Simulation summary

With r²SCAN, we obtain for a sheet of Nb2CS2 (uniaxial ε = +3% along the shortest lattice translation) a work function of 5.75 eV.

With LDA, we obtain for ZrCa3CAs2 (space group P-6m2, #187) a density of states N(E) averaged over approximately EF ± 0.2 eV of 0.416 states/eV per atom.

Calculations on Zn2CdMgO4 (space group Amm2, #38) (under biaxial strain of +1.2% in the (001) plane) with MACE-MPA-0+D3(BJ) (machine-learned potential) yield a strain energy Es of 1.883 meV/atom and an average in-plane stress (tensile positive) of 1.826 GPa.

Calculations on Li5In3O4 (space group Cm, #8) with MACE-MPA-0 (machine-learned potential) yield an E_f of -1.37 eV/atom.

Calculations on MnFeNi (space group Cm) (+1.5% uniaxial strain along [010], other dimensions held) with MEAM (force field) yield a strain energy Es of 2.045 meV/atom and a uniaxial tensile stress (negative in compression) of 3.637 GPa.

With PBE, we obtain for ScAlO3 (space group R3) a density ρ of 3.744 g/cm^3, an average nearest-neighbor distance of 1.952 Å, a lattice parameter a of 5.197 Å and a unit-cell parameter c of 13.65 Å. Experimentally, ScAlO3 (perovskite, Pnma) has a density of 4.28 g/cm³.

With GFN1-xTB (tight binding), we obtain for Pb4SeTe3 (space group R-3m) (-1.5% uniaxial strain along [11-20]) a strain energy Es of 1.155 meV/atom and a uniaxial tensile stress (negative in compression) of -0.830 GPa.

Calculations on NiCoHfSi2 (space group I-4m2, #119) (-1.5% [001] uniaxial strain) with PBE yield a density of states N(E) averaged over approximately EF ± 0.2 eV of 0.597 states/eV per atom, a degree of spin polarisation around EF of -5.40 %, a largest on-site spin moment of 0.521 μ_B, a strain energy Es of 2.074 meV/atom and a uniaxial tensile stress (negative in compression) of -2.942 GPa.

Calculations on Hf2Lu2O7 pyrochlore with MACE-MPA-0 (machine-learned potential) yield a polycrystalline shear modulus in the Voigt-Reuss-Hill approximation of 104.7 GPa, an E_Hill of 266.0 GPa, a stiffness matrix element C11 of 359.1 GPa, a stiffness matrix element C12 of 110.5 GPa, a stiffness matrix element C44 of 93.29 GPa and a Poisson's ratio (Hill) of 0.271.

With PBE, we obtain for rhombohedral BiAgSe2 (space group R-3m, #166) (under biaxial strain of +2.4% in the (11-20) plane) a strain energy Es of 6.675 meV/atom and an average in-plane stress (tensile positive) of 1.725 GPa.

Calculations on GeSiN2O (space group P21, #4) (+1% [010] uniaxial strain) with PBE yield a strain energy Es of 0.946 meV/atom and a uniaxial tensile stress (negative in compression) of 2.584 GPa.

Calculations on Ti2CaBaO6 (space group Fm-3m, #225) ((001)-plane biaxial strain: +2.4%, cell clamped out of plane) with PBEsol yield an average nearest-neighbor distance of 2.148 Å, a smallest first-neighbour distance of barium of 2.805 Å and a maximum first-shell bond length around barium of 2.838 Å.

With PBE0, we obtain for InBAlN3 (space group P3m1, #156) a theoretical energy band gap of 2.79 eV.

With PBE+D3(BJ), we obtain for rock-salt CdSe an E_f of -0.49 eV/atom. Experiment gives CdSe (P63mc) a formation enthalpy of -143 kJ/mol, or -0.741 eV/atom (298 K, experimental value quoted from handbooks).

Calculations on Al2PAs (space group P3m1, #156) with PBEsol yield a polycrystalline shear modulus in the Voigt-Reuss-Hill approximation of 40.91 GPa, an E_Hill of 104.7 GPa, a stiffness matrix element C11 of 139.7 GPa, a stiffness matrix element C12 of 55.54 GPa and a stiffness matrix element C13 of 40.75 GPa.

With PET-OMat-S (machine-learned potential), we obtain for TiTaC2 (space group P4/mmm, #123) (+0.8% [100] uniaxial strain) a cell volume per atom of 10.8 Å³ per atom.

Calculations on Ni3Sb (space group Pm-3m) with PBEsol yield an E_f of -0.18 eV/atom. Measurements on Ni3Sb (δ, Pmmn) find a formation enthalpy of -75.3 kJ/mol.

With PBE, we obtain for zinc-blende AlP a theoretical smallest direct gap of 3.073 eV. In experiments on it, the smallest direct gap is 3.6 eV (298 K).

Calculations on AlGaAs2 (space group P3m1, #156) (under biaxial strain of +1.2% in the (0001) plane) with HSE06@PBE yield a theoretical smallest direct gap of 1.553 eV.

Calculations on Si2GeO6 (space group C2, #5) with PBEsol yield a cell volume per atom of 13.1 Å³ per atom.

With PBE, we obtain for SnAg3 (space group Pm-3m, #221) (using the Pt3Sn cell parameters) a density of states N(E) averaged over approximately EF ± 0.2 eV of 0.269 states/eV per atom, a mean Fermi speed of 12.21 10⁵ m/s, a polycrystalline shear modulus in the Voigt-Reuss-Hill approximation of 43.11 GPa, an E_Hill of 119.2 GPa, a stiffness matrix element C11 of 205.6 GPa and a stiffness matrix element C12 of 152.1 GPa. Experimentally, unstrained SnAg3 (Pmmn) has a Young's modulus of 78.9 GPa (nanoindentation).

Calculations on Ge3Si3N8 (space group P-6, #174) (under biaxial strain of -2% in the (0001) plane) with PBE (remark: without LO-TO splitting) yield a highest phonon wavenumber at q = 0 (without LO–TO splitting) of 1000 1/cm.

With HSE06, we obtain for La2I3Br3 (space group P-6, #174) a theoretical smallest direct gap of 3.779 eV.

With PBEsol, we obtain for Al a density of states N(E) averaged over approximately EF ± 0.2 eV of 0.402 states/eV per atom and a mean Fermi speed of 14.16 10⁵ m/s.